First-principles data

| Formula | Symmetry | Functional | Volume [Å³ per atom] | experiment |
|---|---|---|---|---|
| ScPd2Ga | P63/mmc | r2SCAN | 17 | ScPd2Ga (Fm-3m): volume = 15.97 Å³/atom (diffraction) |
| Zn$_{3}$N$_{2}$ | C2/m | r2SCAN+D4 | 11 | - |